At the r2SCAN+rVV10 level, K3TiTa2O9 (P-3m1) shows a N(E) within ~0.4 eV of EF of 0.368 states/eV per atom. According to DFT-PBEsol, Mn replacing Ni in L12 Ni3Fe (sublattice concentration 1/24) has a N(E) within ~0.4 eV of EF of 0.894 states/eV per atom, a spin polarization near the Fermi level of -50.56 %, a net spin magnetisation per cell of 40.06 μ_B and a maximum spin magnetic moment on a single atom of 2.873 μ_B. At the r2SCAN+D3(BJ) level, Na2CN2(100) (C2/m) (7.1 Å slab) shows a γ_surf of 0.8 J/m^2. At the PBEsol+DMFT level, Ru replacing Ti in H-phase Ti2AlC (sublattice concentration 1/16) shows a max. long-lived d moment (PM state) of 0.123 μ_B and a maximum short-time (τ = 0) d-shell moment of 1.558 μ_B. At the SOGGA level, Mg5In2Sn2(001) (C2/m) (12.4 Å slab) shows a calculated band gap Eg of 0.0 eV. At the optPBE-vdW level, a neutral Te vacancy (site 2 of 3) in Sb3AsTe3 (C2/m) (42-site supercell) shows a N(E) within ~0.4 eV of EF of 0.264 states/eV per atom. According to DFT-r2SCAN, LaPd4In2(101) (I4/mmm) (8.7 Å slab) has a N(E) within ~0.2 eV of EF of 0.438 states/eV per atom. According to DFT-PBEsol, Cs2Rb2Ag2PAs (Pm) (remark: doubtful) has an electron effective mass of 0.41 mₑ. At the r2SCAN+D3(BJ) level, a 2D form of SbTeCl (P3m1) (2-layer-thick film) shows an average nearest-neighbor distance of 2.905 Å, a distance between the outermost atomic planes of 9.686 Å and an average layer spacing d_avg of 6.373 Å. At the DFT-HSE06 level, FePt3Cu4 (P-1) shows a magnetic moment of 0.4 μ_B/atom. According to DFT-PBEsol, a (010) slab of La2OS2 (~8 Å thick, indexed on the ordered crystal's axes, outermost S replaced by Te) has an ionization energy of 4.3 eV. According to DFT-r2SCAN, Au replacing Ta in M'-type YTaO4 (sublattice concentration 1/4) (remark: doubtful) has a calculated largest Eg near the Fermi energy of 1.973 eV. Experiment gives undoped YTaO4 (P2/c) a band gap of 5.1 eV (powder, absorption edge and luminescence excitation).